Computed values

HSE06 predicts that CoC6N6H3 [P-31m] has a theoretical maximum gap around the Fermi energy of 6.739 eV and a theoretical E_gap (HOMO-LUMO) of 6.739 eV. HSE06 predicts that GeBi₄Te₇ [P3̄m1] has a theoretical maximum gap around the Fermi energy of 0.909 eV and a theoretical E_gap (HOMO-LUMO) of 0.909 eV. In the lab, it shows a band gap of 0.22 eV (0 K). HSE06 gives an Ir dopant on an Y site in fergusonite yttrium orthotantalate [C2/c] (site fraction 1/4) a theoretical maximum gap around the Fermi energy of 3.360 eV and a theoretical E_gap (HOMO-LUMO) of 3.360 eV. In experiments on undoped YTaO4 (C2/c), the optical gap is 5.0 eV (single crystal, absorption edge from Tauc plots of polarized transmittance). HSE06 gives a Sn dopant on a Ga site in a sheet of GaSF (site fraction 1/12) a theoretical maximum gap around the Fermi energy of 2.164 eV, a theoretical E_gap (HOMO-LUMO) of 1.343 eV, a total spin magnetic moment of the cell of 1 Bohr magnetons and a highest spin magnetic moment among all atomic sites of 0.271 Bohr magnetons. PBEsol gives a neutral K-site vacancy (8-fold site) in K₄PbF₆ [R3̄c] (44 atoms per supercell) a theoretical maximum gap around the Fermi energy of 4.389 eV. TASK gives SrGe2O5 [C2/c] a theoretical maximum gap around the Fermi energy of 4.154 eV and a theoretical E_gap (HOMO-LUMO) of 4.154 eV. PBEsol gives Cs₂PbO₂ [P1̄] a theoretical maximum gap around the Fermi energy of 1.813 eV and a theoretical E_gap (HOMO-LUMO) of 1.813 eV. RS-DDH gives chalcopyrite silver thioaluminate a theoretical maximum gap around the Fermi energy of 3.446 eV and a theoretical E_gap (HOMO-LUMO) of 3.446 eV. Experiment gives it a band gap of 3.13 eV (single crystal, room-temperature gap). HSEsol gives As substituting for P (site 2 of 6) in GaB2P3 [Cm] (1 in 12) a theoretical maximum gap around the Fermi energy of 0.869 eV and a theoretical E_gap (HOMO-LUMO) of 0.869 eV. HSE06 gives a neutral S-on-Se antisite in CaAl₂S₂Se₂ [Cccm] (56 atoms per supercell) a theoretical maximum gap around the Fermi energy of 4.295 eV and a theoretical E_gap (HOMO-LUMO) of 4.295 eV. DD-RSH-CAM gives La substituting for Nb in ilmenite-type LiNbO3 [R-3] (1 in 8) a theoretical maximum gap around the Fermi energy of 6.300 eV and a theoretical E_gap (HOMO-LUMO) of 6.300 eV. Experimentally, undoped LiNbO3 (R3c) has an optical gap of 3.81 eV (optical absorption). HSE06 gives a neutral Br vacancy (12-fold site) in layered antiperovskite Li7O2Br3 [I4/mmm] (24-atom cell) a theoretical maximum gap around the Fermi energy of 3.027 eV, a theoretical E_gap (HOMO-LUMO) of 1.067 eV, a total spin magnetic moment of the cell of 1 Bohr magnetons and a highest spin magnetic moment among all atomic sites of 0.028 Bohr magnetons. DD-r²SCANH predicts that a neutral Hf self-interstitial in Hf₂Zr₂S₇Se [P3m1] (48 atoms per supercell) has a theoretical maximum gap around the Fermi energy of 0.523 eV and a theoretical E_gap (HOMO-LUMO) of 0.000 eV. HSE06 gives a neutral S-site vacancy (site 5 of 8) in MgCd₄Zn₃S₈ [Cm] (32 atoms per supercell) a theoretical maximum gap around the Fermi energy of 2.446 eV and a theoretical E_gap (HOMO-LUMO) of 2.446 eV. PBEsol+D3(BJ) predicts that CsK2Au3Sb2 [R-3m] has a theoretical maximum gap around the Fermi energy of 1.070 eV and a theoretical E_gap (HOMO-LUMO) of 1.070 eV. HSE06 gives a Si dopant on an As site in InAl₃As₂Sb₂ [Cmm2] (12.5% Si-doped) a theoretical maximum gap around the Fermi energy of 1.097 eV and a theoretical E_gap (HOMO-LUMO) of 0.000 eV. PBEsol gives Rb₂SeF₄Br₂ [I4/mmm] a theoretical maximum gap around the Fermi energy of 2.148 eV and a theoretical E_gap (HOMO-LUMO) of 2.148 eV. RS-DDH predicts that a S dopant on an O site (site 5 of 6) in strontium metaniobate (SrNb₂O₆) [P2₁/c] (site fraction 1/24) has a theoretical maximum gap around the Fermi energy of 3.515 eV and a theoretical E_gap (HOMO-LUMO) of 3.515 eV. Experiment gives undoped SrNb2O6 (P21/c) a band gap of 4.18 eV (powder, UV-vis diffuse reflectance absorption edge). DD-PBE0 gives a neutral As vacancy in Ga4P3As [Cmc21] (32-atom cell) a theoretical maximum gap around the Fermi energy of 0.617 eV and a theoretical E_gap (HOMO-LUMO) of 0.000 eV. Experiment gives GaP0.75As0.25 (alloy, F-43m) a band gap of 2.12 eV (300 K, indirect, single-crystal epitaxial film, optical measurement). PBEsol predicts that Sb substituting for Zn in BeZnS2 [Pna21] (1 in 8) (remark: doubtful) has a theoretical maximum gap around the Fermi energy of 0.907 eV. mBEEF gives a Pb dopant on a Sc site (site 2 of 3) in Sc₃InAl₂N₆ [Pm] (site fraction 1/12) a theoretical maximum gap around the Fermi energy of 0.888 eV and a theoretical E_gap (HOMO-LUMO) of 0.054 eV. HSE06 predicts that Ag substituting for Mg (site 2 of 2) in Mg2ZnWO6 [R3] (1 in 8) has a theoretical maximum gap around the Fermi energy of 2.931 eV, a theoretical E_gap (HOMO-LUMO) of 0.000 eV, a total spin magnetic moment of the cell of 1 Bohr magnetons and a highest spin magnetic moment among all atomic sites of 0.467 Bohr magnetons. r2SCAN predicts that Sn substituting for Sb in Ag3SbTe4 [Pmn21] (1 in 4) has a theoretical maximum gap around the Fermi energy of 0.522 eV and a theoretical E_gap (HOMO-LUMO) of 0.000 eV. HSE06 predicts that a Sn dopant on a Sb site in double perovskite Ba₂YSbO₆ [Fm3̄m] (site fraction 1/4) has a theoretical maximum gap around the Fermi energy of 5.335 eV, a theoretical E_gap (HOMO-LUMO) of 0.000 eV and a highest spin magnetic moment among all atomic sites of 0.068 Bohr magnetons.